DFT results

Within PBEsol, rhombohedral Fe2Co2Pd3 (space group R3m) (+2.4% biaxial strain in the (0001) plane, other dimensions held) is found to have a net magnetic moment of 1.45 μB/atom.
Within PBEsol, orthorhombic Mn5Rh (space group Amm2) is found to have a volume of 10.9 Å³/atom.
Within optPBE-vdW, tetragonal U4Te3O4 (space group I4/mmm) (+4.5% uniaxial strain along [001]) is found to have a largest spin moment on one atom of 2.488 μB.
Within optB86b-vdW, hexagonal nickel diselenide (space group P6_3/mmc) is found to have a density of states within about 0.2 eV of the Fermi level of 0.574 states/eV per atom.
Within r2SCAN, monoclinic Nb8Co4SnSb3 (space group Cm) (-3.6% biaxial strain in the (100) plane) is found to have a density of states within about 0.4 eV of the Fermi level of 0.815 states/eV per atom, an energy relative to the unstrained cell of 32.90 meV/atom and a mean in-plane stress, positive in tension of -7.163 GPa.
triclinic C13H12N2O2 (space group P-1) (at 2 GPa) was studied in r2SCAN+D3(BJ), where its volume equals 8.1 Å³/atom. Experimentally, C13H12N2O2 (P-1) at ambient pressure has a volume of 10.06 Å³/atom (298 K, diffraction).
Within r2SCAN, HMnOI (space group Pmc21) (-2% biaxial strain in the (010) plane) is found to have a lattice constant a of 3.691 Å, a lattice constant b of 6.619 Å, a lattice constant c of 10.82 Å, a density of 4.998 g/cm³, a mean distance to the nearest neighbour of 1.746 Å and a shortest distance from I to its first shell of neighbours of 2.800 Å.
Within r2SCAN+SOC, hexagonal AuBi (space group P6_3/mmc) is found to have a formation energy of 0.03 eV/atom.
Hf3Sc3Ru4Ir2 (space group P4/mmm) was studied in PBEsol, where its lowest optical phonon at the zone centre (negative if imaginary) equals 82.85 cm⁻¹.
trigonal Mg3ZnSeTe3 (space group P3m1) was studied in PET-OMat-S (machine-learned potential), where its volume equals 31.3 Å³/atom.
Au2CdGeSe2Te2 (space group Fmm2) was studied in HSE06 (remark: doubtful: it includes the strain energy of another functional's geometry), where its formation energy equals -0.21 eV/atom.
Within HSE06, tetragonal Cd4MnSe4Te (space group I-4) is found to have a net magnetic moment of 0.50 μB/atom.